monoclinic LiBiO3 (C2/m, #12) by MACE-MPA-0 (machine-learned potential) -> volume per atom 14.1 Å3/atom
tetragonal Sr2ZrSnO6 (I4/m, #87) by rigid-ion Morse (force field) -> volume per atom 13.7 Å3/atom
tetragonal Ba2Zr2Pt3O8 (I4/mmm, #139) by PBEsol -> volume per atom 15.0 Å3/atom
orthorhombic RuPtO4 (Cmmm, #65), +1.5% [010] uniaxial strain by SevenNet-l3i5 (machine-learned potential) -> volume per atom 11.3 Å3/atom
tetragonal Sn2STe (P4/mmm, #123) by r2SCAN -> volume per atom 28.8 Å3/atom
C15 TaCo2 (Fd-3m) by PBE -> volume per atom 12.7 Å3/atom [experiment: volume 12.59 Å³/atom (diffraction)]
cubic TaNb (Pm-3m, #221), external pressure of 4 GPa by PBE -> volume per atom 17.8 Å3/atom
SnZr3Ge4 (P-43m) by MACE-MPA-0 (machine-learned potential) -> volume per atom 29.5 Å3/atom
orthorhombic Hf3TiO8 (Pmm2, #25) by PET-MAD-S 1.6 (machine-learned potential) -> volume per atom 10.9 Å3/atom
monoclinic YGaAlN3 (Cm, #8), -1.5% [001] uniaxial strain by PET-MAD-S 1.6+D3(BJ) (machine-learned potential) -> volume per atom 12.6 Å3/atom
rhombohedral BaGeF6 (R-3m, #166) by MACE-MPA-0 (machine-learned potential) -> volume per atom 14.6 Å3/atom [experiment: volume 13.63 Å³/atom (diffraction)]
rhombohedral Sc6InN7 (R-3m, #166), (0001) in-plane biaxial strain of +1.5% by MACE-MPA-0 (machine-learned potential) -> volume per atom 12.0 Å3/atom